Simulation summary

We ran the study of doping limits (r²SCAN+rVV10, against HSE06's band edges) on the gallium selenide Ga₇Se₁₀ in C2 and found that its p-type doping limit above the valence-band top is 0.44 eV, its n-type doping limit below the conduction-band bottom is 0.55 eV and its lower doping limit is 0.44 eV.
We ran DFT (r2SCAN) on Th₂O₂S in I4/mmm and found that its formation energy is -3.00 eV per atom.
We ran DFT (r2SCAN) on the (100) surface of In2Al3P5 in Cmc21 and found that its ionization potential is 5.54 eV.
When intermetallic ZrMn₆AlSn₅ in P6̄m2 is calculated with DFT (r2SCAN), the formation energy is -0.17 eV per atom.
When Cu₁₂SnSi₅O₁₈ in P1 is calculated with B3LYP, the calculated band gap is 2.42 eV.
We ran DFT (r2SCAN) on Ti2MoN4 in Cmmm and found that its density is 5.56 g/cm³, its cohesive energy is 6.02 eV/atom and its states at Fermi level is 0.38 per eV per atom.
When gadolinium oxyhydride (GdHO) in F4̄3m is calculated with an estimate of Ce³⁺'s light (PBEsol ΔSCF and a learned potential's force constants, scaled to measurement), the estimated energy of Ce³⁺'s 5d-4f emission is 2.32 eV.
We ran DFT (r2SCAN) on the silver manganese sulfide AgMnS₂ in I4̄2d and found that its net magnetic moment is 1.00 μB per atom.
We ran r²SCAN+rVV10 on a (0001)-oriented intermetallic CsPt₃Ga₄ surface in R3̄m and found that its surface energy is 0.48 J/m².
We ran DFT (r2SCAN) on the thallium vanadium sulfide TlV₄S₈ in R3m (remark: the magnetic order is undecided) and found that its largest atomic moment is 1.25 μB, its magnetisation is 0.00 T and its lead of parallel spins over the best other order is 0.0 meV per magnetic atom.
When lanthanum scandate (LaScO₃) in R3̄c is calculated with r²SCAN+U, the net magnetic moment is 0.00 μB per atom.
When a (104)-oriented intermetallic Ta₃Re₄Al surface in I4/mmm is calculated with DFT (PBEsol), the surface energy is 3.45 J/m².
When a (011)-oriented K₂Ba₆Ge₄Te₅ surface in C2 is calculated with r²SCAN+rVV10, the surface energy is 0.48 J/m².
We ran DFT (r2SCAN) on LiAlHf2N4 in Pc and found that its bulk modulus is 160 GPa.
We ran DFT (r2SCAN) on intermetallic Nd₁₂ScMg₄₅ in R3̄m (remark: 4f moments left out; the magnetic order is undecided) and found that its largest atomic moment is 0.36 μB, its magnetisation is 0.01 T and its size of the spin polarisation at Fermi level is 2 %.
When Ag₈NbP₇N₁₆ in C2 is calculated with r²SCANh, the formation energy is -0.22 eV per atom.
We ran DFT (r2SCAN) on CaBe8N6 in C2/m and found that its bulk modulus is 192 GPa.
We ran r²SCAN+rVV10 on the (001) surface plane of scandium tin selenide Sc₄SnSe₃ in P4/nmm and found that its work function is 4.61 eV.
When LuZrAl in I4/mmm is calculated with a learned potential, on a structure that the potential relaxed and DFT didn't, the volume by a learned potential, on a structure that it relaxed and DFT didn't is 23.48 Å³ per atom, the formation energy by a learned potential, on a structure that it relaxed and DFT didn't is -0.268 eV per atom and the energy above rivals by a learned potential, on a structure that it relaxed and DFT didn't is 92 meV per atom.
When Zn₂AsBr in I4̄2d is calculated with hybrid DFT (HSE06), the calculated band gap is 2.20 eV.
When intermetallic PaV₂₆ in Im3̄m is calculated with DFT (r2SCAN), the formation energy is -0.01 eV per atom.
We ran BEEF-vdW against the same mixture relaxed again on intermetallic ReRu₂Ir in Cmcm (compare: mixture) and found that its energy in BEEF-vdW above the mixture of its competing phases is -26 meV per atom.
When the yttrium palladium germanide Y₅PdGe₂ in Cmcm is calculated with DFT (r2SCAN), the shear modulus is 40 GPa and the Young's modulus is 101 GPa.
We ran r²SCAN+rVV10 on the barium tin telluride Ba₂SnTe₄ in P2₁ and found that its formation energy is -1.28 eV per atom.